Simulation summary

compound, symmetry, case, theory, remark, result, measured
Hf₅C₂N₃, "R3̄m, No. 166", "under biaxial strain of +2.4% in the (0001) plane, other dimensions fixed", optB88-vdW, -, density of electronic states g(E) within roughly 0.2 eV on either side of the Fermi level 0.237 states/eV per atom, -
SnHfSr₂O₆, "Fm3̄m, No. 225", -, MACE-MPA-0 (machine-learned potential), without LO-TO splitting, ω_max(Γ) 789 cm-1, -
2H-GaCuO₂, -, -, DFT (LDA), -, mean atomic volume 11 Å3/atom, GaCuO2 (R-3m): volume 11.32 Å³/atom (diffraction)
ZrPbO₃, "P4mm, No. 99", -, PBE+rVV10L, doubtful: it includes the strain energy of another functional's geometry, total energy with respect to the Pm3̄m structure -31.50 meV/atom, -
half-Heusler TiCoSb, F-43m, -1% biaxial strain in the (111) plane, revPBE, -, mean atomic volume 17 Å3/atom, -
Fe2Pt3PdNi2, Pmm2, -0.8% uniaxial strain along [001], DFT-PBE, -, total magnetic moment per atom 1.1 μB/atom, -
Ni2GaBi, Pmn21, +0.8% biaxial strain in the (001) plane, DFT-PBE, -, longest Ni bond length in the first coordination shell 3.065 Å; (001) out-of-plane strain -0.907 %, -
ZnHgSeTe, "P3m1, No. 156", -, DFT-PBEsol, -, lowest zone-center optical phonon frequency (negative if imaginary) 26.02 cm-1, -
HfSrO₃, "P4/mbm, No. 127", -, vdW-DF-C09, -, ΔE_f -3.8 eV/atom, HfSrO3 (Pnma): formation enthalpy -426.26 kcal/mol (298 K)
NiZnO2, R-3m, on the lattice of SnZnO2, rev-vdW-DF2, -, average nearest-neighbour interatomic distance 2.018 Å; mean bond length between the Ni site and its 4 nearest neighbours 2.022 Å, -
NiPtGe₂, "Pmn2₁, No. 31", -, DFT-r2SCAN, -, mean atomic volume 15 Å3/atom, -
cubic GaBiO₃, -, -, DFT-PBEsol, -, theoretical band gap E_g 1.3 eV, -
Zr₂SnTe₆, "P3̄m1, No. 164", -, DFT-PBE, -, density of electronic states g(E) within roughly 0.2 eV on either side of the Fermi level 0.349 states/eV per atom, -
Bi-I, -, under biaxial strain of -1.5% in the (0001) plane, DFT-PBEsol, -, density of electronic states g(E) within roughly 0.2 eV on either side of the Fermi level 0.117 states/eV per atom; E_strained − E_unstrained 3.705 meV/atom; average of the two in-plane principal stresses (tension taken as positive) -1.139 GPa, -
NiBr₂, "R3̄m, No. 166", -, WC, doubtful, m_e* 0.84 m_0, -
VScSe₂Te₂, "P6̄m2, No. 187", under biaxial strain of -1% in the (0001) plane, PBE+D3(BJ), -, mean atomic volume 23 Å3/atom, -